{"formula": "ordered W₀.₅Mo₀.₅N", "sg": "P6₃/mmc", "case": "+1.5% biaxial (0001) strain at constant perpendicular cell length", "xc": "DFT-PBE", "remark": "without LO-TO splitting", "highest zone-center phonon frequency [cm-1]": 525}
{"formula": "SiGe₂C", "sg": "P4̄m2", "xc": "DFT-PBEsol", "remark": "without LO-TO splitting", "highest zone-center phonon frequency [cm-1]": 576}
{"formula": "diamond-cubic Ge", "sg": "Fd-3m", "xc": "DFT-r2SCAN", "remark": "without LO-TO splitting", "highest zone-center phonon frequency [cm-1]": 298, "lab value": "highest zone-centre phonon 300.7 cm⁻¹ (diamond, single crystal, 298 K, Raman scattering)"}
{"formula": "LaBiFe2O6", "sg": "R3", "xc": "CHGNet 0.3.0 (machine-learned potential)", "remark": "without LO-TO splitting", "highest zone-center phonon frequency [cm-1]": 534}
{"formula": "marcasite-type ruthenium diantimonide", "sg": "Pnnm", "xc": "DFT-PBE", "remark": "without LO-TO splitting", "highest zone-center phonon frequency [cm-1]": 234}
{"formula": "hexagonal diyttrium dioxide sulfide", "xc": "DFT-PBE", "remark": "without LO-TO splitting", "highest zone-center phonon frequency [cm-1]": 451}
{"formula": "Ca₂In₃As₃", "sg": "P4mm", "xc": "DFT-PBEsol", "remark": "without LO-TO splitting", "highest zone-center phonon frequency [cm-1]": 213}
{"formula": "Ba₂ZnN₂", "sg": "I4/mmm", "case": "(100) plane strained biaxially by -3%", "xc": "MACE-MPA-0 (machine-learned potential)", "remark": "without LO-TO splitting", "highest zone-center phonon frequency [cm-1]": 688}
{"formula": "MgO", "sg": "Fm-3m", "case": "+3% biaxial strain in the (111) plane", "xc": "DFT (LDA)", "remark": "without LO-TO splitting", "highest zone-center phonon frequency [cm-1]": 363, "lab value": "unstrained MgO (rocksalt, Fm-3m): highest zone-centre phonon 396.5 cm⁻¹ (single crystal, 295 K, infrared reflectance)"}
{"formula": "CdSiSb₂", "sg": "P3m1", "xc": "PET-MAD-S 1.6 (machine-learned potential)", "remark": "without LO-TO splitting", "highest zone-center phonon frequency [cm-1]": 351}
{"formula": "Th₂Ag", "sg": "I4/mcm", "xc": "PET-OMat-S (machine-learned potential)", "remark": "without LO-TO splitting", "highest zone-center phonon frequency [cm-1]": 151}
{"formula": "Ge₂SnN₄", "sg": "P2₁/m", "xc": "MACE-MPA-0 (machine-learned potential)", "remark": "without LO-TO splitting", "highest zone-center phonon frequency [cm-1]": 769}
{"formula": "Hf2Zr4CO5", "sg": "P3m1", "xc": "SevenNet-0 (machine-learned potential)", "remark": "without LO-TO splitting", "highest zone-center phonon frequency [cm-1]": 501}
{"formula": "BaPd₂PSb", "sg": "P4mm", "xc": "PET-MAD-S 1.6 (machine-learned potential)", "remark": "without LO-TO splitting", "highest zone-center phonon frequency [cm-1]": 257}
{"formula": "rocksalt zirconium(IV) carbide", "sg": "Fm3̄m", "xc": "DFT-r2SCAN", "remark": "without LO-TO splitting", "highest zone-center phonon frequency [cm-1]": 404, "lab value": "zone-centre TO phonon 13 THz (zone-centre optical mode, TO and LO not distinguished)"}
{"formula": "hcp metallic silver", "sg": "P6₃/mmc", "xc": "SCC-DFTB (tight binding)", "remark": "without LO-TO splitting", "highest zone-center phonon frequency [cm-1]": 106}